Calculations on orthorhombic CuGaSTe (I2$_1$2$_1$2$_1$, no. 24) with DFT-PBE yield an E$_{form}$ of -0.37 eV per atom.

With DFT (LDA), we obtain for cubic CsPbBr$_3$ (remark: doubtful: it includes the strain energy of another functional's geometry) an E$_{form}$ of -1.48 eV per atom.

Calculations on InB2Sb3 (P-6m2) with MACE-MPA-0 (machine-learned potential) (remark: doubtful: it includes the strain energy of another functional's geometry) yield an E$_{form}$ of 0.53 eV per atom.

Calculations on tetragonal Al$_3$AsSb$_2$ (I-4m2, no. 119) with DFT (r2SCAN) yield an E$_{form}$ of -0.35 eV per atom.

Calculations on rhombohedral MgSnSSe (R3m, no. 160) with DFT-PBE yield an E$_{form}$ of -0.80 eV per atom.

With DFT (r2SCAN), we obtain for orthorhombic Hf$_4$Zr$_3$Sn (Pmm2, no. 25) (remark: doubtful: it includes the strain energy of another functional's geometry) an E$_{form}$ of -0.08 eV per atom.

Calculations on M'-YTaO$_4$ (P2/c, no. 13) (starting from the P2/c structure) with DFT (LDA) (remark: doubtful: it includes the strain energy of another functional's geometry) yield an E$_{form}$ of -3.66 eV per atom. Measurements on YTaO4 (P2/c) find a formation enthalpy of -2067 kJ/mol, or -3.571 eV/atom (M' monoclinic, powder, 298 K, oxide melt solution calorimetry with literature oxide enthalpies).

With RPBE, we obtain for monoclinic LuAlSe$_3$ (C2/m, no. 12) (remark: doubtful: it includes the strain energy of another functional's geometry) an E$_{form}$ of -1.22 eV per atom.

Calculations on tetragonal perovskite BaTiO$_3$ with DFT-PBEsol (remark: doubtful: it includes the strain energy of another functional's geometry) yield an E$_{form}$ of -3.18 eV per atom. In the lab, it shows a formation enthalpy of -1659.8 kJ/mol (298 K).

Calculations on trigonal Sn$_2$ZrS$_6$ (P-3m1, no. 164) with DFT (LDA) yield an E$_{form}$ of -0.99 eV per atom.

With rev-vdW-DF2, we obtain for zinc blende SiC an E$_{form}$ of -0.29 eV per atom. In the lab, it shows a formation enthalpy of -65.3 kJ/mol (β, cubic, 298 K).

With DFT-PBEsol, we obtain for D023 TiAl$_3$ an E$_{form}$ of -0.42 eV per atom. Experimentally, TiAl3 (DO22, I4/mmm) has a formation enthalpy of -146.4 kJ/mol (298 K).